Simulation summary

Q: What does r2SCAN meta-GGA give for Hf5Al2C3 (space group R-3m) (remark: doubtful: it includes the strain energy of another functional's geometry)?
A: The formation energy from the elements is -0.90 eV per atom.

Q: What does SevenNet-l3i5 (machine-learned potential) give for rock-salt aluminum nitride?
A: The formation energy from the elements is -1.28 eV per atom.
As measured, AlN (P63mc) has a formation enthalpy of -318 kJ/mol (298.15 K).

Task: estimate the PET-OMat-S (machine-learned potential) result for RuNiGeSi (space group P2_1).
Answer: formation energy from the elements -0.41 eV per atom

Q: What does DFT-LDA give for NaCdSb (010) (space group Pnma) (4.7 Å thick film)?
A: The conduction band minimum below the vacuum level is 3.49 eV.

Task: estimate the r2SCAN meta-GGA result for β-diniobium nitride (10-10) (18.2 Å thick film).
Answer: calculated bandgap energy 0.00 eV
As measured, bulk Nb2N (phase not stated) has a band gap of 0 eV (a metal, no gap).

Q: What does vdW-DF-C09 give for ZrSSe (space group P3m1)?
A: The calculated bandgap energy is 0.40 eV.
In the lab, ZrSSe (alloy, P-3m1) shows a band gap of 1.32 eV (optical absorption).

Task: estimate the DFT (PBEsol) result for a neutral arsenic-on-gallium antisite (As_{Ga}) (next to 2 As and 2 P) in Ga2Al3P3As2 (space group Cm) (simulation box of 30 atoms).
Answer: mean outward relaxation of the nearest neighbours around the defect 0.136 Å and maximum host-atom displacement 0.206 Å

Q: What does DFT-LDA give for SnGe2N4 (010) (space group P2_1/m) (4.8 Å thick film)?
A: The conduction band minimum below the vacuum level is 5.99 eV.

Task: estimate the r2SCAN meta-GGA result for ordered GaP0.5As0.5 (space group Pm).
Answer: mean separation ⟨d⟩ between arsenic and its 4 closest neighbors 2.439 Å

Task: estimate the DFT-LDA result for TaNbC2 (space group P-6m2).
Answer: cell length a 3.008 Å, lattice parameter c 5.682 Å, density 11.11 g cm⁻³, mean nearest-neighbour distance 2.241 Å and separation of the closest pair of atoms 2.238 Å

Task: estimate the PBE+D3(BJ) result for a freestanding sheet of Hf2ZrS6 (space group P-31m) (thickness of 2 layers).
Answer: cleaving energy 0.42 J m⁻²

Q: What does DFT (PBE) give for the (110) surface of MoNiSi (space group F-43m) (4.0 Å film) (remark: doubtful)?
A: The density of states N(E) averaged over approximately EF ± 0.2 eV is 0.736 states/eV per atom and the maximum site-projected spin moment is 0.000 μ_B.

Task: estimate the DFT (PBE) result for cubic barium chloride (110) (12.9 Å thick film).
Answer: calculated smallest direct gap 4.722 eV

Q: What does DFT (PBEsol) give for Si substituting for Ge in MnP-type PdGe (space group Pnma) (25% Si)?
A: The density of states N(E) averaged over approximately EF ± 0.4 eV is 0.289 states/eV per atom.

Task: estimate the DFT (PBEsol) result for the (010) surface of IrPtSi2 (space group Pmc21) (12.0 Å film).
Answer: surface energy 2.41 J m⁻²

Q: What does DFT (PBEsol) give for ordered Mg0.5Hg0.5Se (space group R3m)?
A: The formation energy from the elements is -0.71 eV per atom.